Simulation summary

1. Ba3YN3 in C2/m: r²SCAN volume 28.5 Å³/atom
2. TlInO4H2 in R-3m: r²SCAN+rVV10 volume 11.3 Å³/atom
3. Mn2SiO5 in P-1: r²SCAN+U bulk modulus 134 GPa
4. Zr3CO4 in P4_2/mmc: r²SCAN+rVV10 net magnetic moment 0.00 μB/atom
5. Na2Ba5Sr10Si32 in P1: r²SCAN volume 26.8 Å³/atom
6. Ba3N10 in C2/m: r²SCAN formation energy -0.45 eV/atom
7. LiMnN in P4/nmm: r²SCAN net magnetic moment 0.00 μB/atom
8. Li3GaBi2 in Ibam: r²SCAN+rVV10 bulk modulus 28 GPa
9. beryllium orthosilicate in P2_1/m: r²SCAN shear modulus 67.7 GPa, Young's modulus 153 GPa; vs observed: Be2SiO4 (phenacite, R-3): shear modulus = 98.9 GPa (single crystal, 298 K, isotropic average)
10. BaAgBi in P6_3/mmc: r²SCAN+rVV10 density 7.69 g/cm³, energy above competing phases -53 meV/atom, cohesive energy 3.44 eV/atom, states at Fermi level 0.00 per eV per atom
11. Li2MgFeO4 in P2/c: r²SCAN+U shear modulus 89 GPa, Young's modulus 215 GPa
12. Sr3Y2Sb4 in R3c: r²SCAN net magnetic moment 0.00 μB/atom
13. Ti3BO in Cmcm: r²SCAN bulk modulus 206 GPa
14. Sc2GaO4 in P21/c: r²SCAN formation energy -3.16 eV/atom
15. MgAl2(AsO4)2(OH)2·8H2O in P-1: the RPA on the volume (on r²SCAN's orbitals) volume by the RPA 8.60 Å³ per atom; vs observed: volume = 8.80 Å³/atom (diffraction)
16. CuMgOF2 in P2/m: r²SCAN formation energy -2.52 eV/atom
17. Cs4Sb2IBrCl10 in Cmmm, (1 1 2) surface plane: r²SCAN work function 5.27 eV
18. Li4HgS3 in C2/m: HSEsol volume 19.4 Å³/atom
19. Ga2O(CN2)2 in Cmc2_1: r²SCAN+rVV10 formation energy -0.38 eV/atom
20. Ba5Zr2P3 in P-6m2: r²SCAN formation energy -0.72 eV/atom
21. RuIrSn6 in P-1: r²SCAN density 9.26 g/cm³, energy above competing phases 46 meV/atom, cohesive energy 4.26 eV/atom, states at Fermi level 0.33 per eV per atom
22. monoclinic ZrO2 in P21/c: r²SCAN bulk modulus 190 GPa; vs observed: bulk modulus = 187 GPa (single crystal, average of single-crystal elastic constants from Brillouin scattering)
23. ZnMn2S3 in Cmc2_1, (1 1 0) surface plane: r²SCAN ionization energy 6.09 eV
24. GeTcO4 in I4_1md: r²SCAN bulk modulus 246 GPa